DFT results

Calculations on NbSiC₂ (P3m1) with r²SCAN yield a lattice constant a of 3.211 Å, a lattice constant c of 10.97 Å, a density of 4.916 g/cm³ and a mean distance to the nearest neighbour of 1.968 Å.

Calculations on Tl₄PbTe₃ (I4/mcm) with r²SCAN yield a lattice constant a of 8.961 Å, a lattice constant c of 13.31 Å, a density of 8.747 g/cm³, a mean distance to the nearest neighbour of 3.224 Å, a shortest distance from Tl to its first shell of neighbours of 3.190 Å and a longest distance from Tl to its first shell of neighbours of 3.698 Å. Experimentally, it has a = 8.841 Å (tetragonal) and a density of 9.07 g/cm³ (tetragonal, experimental density).

With PBE, we obtain for Li₂SrTa₂O₇ (I4/mmm) (uniaxial strain ∥ [001]: +3%) a lattice constant a of 3.961 Å, a lattice constant c of 19.04 Å, a density of 6.395 g/cm³, a mean distance to the nearest neighbour of 2.060 Å, a shortest distance from O to its first shell of neighbours of 1.906 Å and a longest distance from O to its first shell of neighbours of 2.144 Å. When unstrained Li2SrTa2O7 (I4/mmm) is measured, a = 3.95, c = 18.2 Å (diffraction).

With PBEsol, we obtain for Eu2CdZn (P4/mmm) (at 3 GPa) a lattice constant a of 3.627 Å, a lattice constant c of 7.415 Å, a density of 8.200 g/cm³, a mean distance to the nearest neighbour of 3.131 Å, a shortest distance from Cd to its first shell of neighbours of 3.235 Å and a longest distance from Cd to its first shell of neighbours of 3.708 Å.

With PBE, we obtain for WCrGe₂Si₂ (Amm2) ((100) in-plane biaxial strain of +2%) a lattice constant a of 4.537 Å, a lattice constant b of 4.665 Å, a lattice constant c of 8.120 Å, a density of 8.450 g/cm³, a mean distance to the nearest neighbour of 2.598 Å and a shortest distance from W to its first shell of neighbours of 2.593 Å.

With PBEsol, we obtain for K4CuCrS4 (I222) a lattice constant a of 5.995 Å, a lattice constant b of 6.575 Å, a lattice constant c of 12.65 Å, a density of 2.666 g/cm³, a mean distance to the nearest neighbour of 2.643 Å and a shortest distance from S to its first shell of neighbours of 2.282 Å.

With r²SCAN, we obtain for Ni₂HfTiO₆ (R3) a lattice constant a of 5.158 Å, a lattice constant c of 13.77 Å, a density of 6.904 g/cm³, a mean distance to the nearest neighbour of 1.965 Å, a shortest distance from Ni to its first shell of neighbours of 2.026 Å and a longest distance from Ni to its first shell of neighbours of 2.136 Å.

With PBE, we obtain for alpha-LiAlO₂ (under 6 GPa pressure) a lattice constant a of 2.796 Å, a lattice constant c of 14.06 Å, a density of 3.450 g/cm³, a mean distance to the nearest neighbour of 1.955 Å, a shortest distance from Al to its first shell of neighbours of 1.913 Å and a longest distance from Al to its first shell of neighbours of 1.913 Å. When LiAlO2 (α, R-3m) at ambient pressure is measured, a = 2.8, c = 14.216 Å and the density is 3.41 g/cm³.

With PBEsol, we obtain for YTaO4 (P-4m2) (at 3 GPa) a lattice constant a of 3.541 Å, a lattice constant c of 5.280 Å, a density of 8.375 g/cm³, a mean distance to the nearest neighbour of 2.096 Å, a shortest distance from Ta to its first shell of neighbours of 2.025 Å and a longest distance from Ta to its first shell of neighbours of 2.251 Å. Experimentally, YTaO4 (phase not stated) at ambient pressure has a density of 7.5 g/cm³ (Nb-activated phosphor).

Calculations on WMoS₃Se (P3m1) with rVV10 yield a lattice constant a of 3.248 Å, a lattice constant c of 25.27 Å, a density of 6.545 g/cm³ and a mean distance to the nearest neighbour of 2.462 Å.

Calculations on La₃YO₆ (P3m1) ((0001) in-plane biaxial strain of +1%) with PBE yield a lattice constant a of 3.920 Å, a lattice constant c of 12.09 Å, a density of 6.207 g/cm³, a mean distance to the nearest neighbour of 2.393 Å, a shortest distance from La to its first shell of neighbours of 2.345 Å and a longest distance from La to its first shell of neighbours of 2.689 Å.

With PBEsol, we obtain for Y₃Sc₄GaN₈ (Pmmm) (uniaxial strain ∥ [100]: -1%) a lattice constant a of 3.232 Å, a lattice constant b of 6.501 Å, a lattice constant c of 9.253 Å, a density of 5.367 g/cm³, a mean distance to the nearest neighbour of 2.260 Å and a shortest distance from N to its first shell of neighbours of 2.215 Å.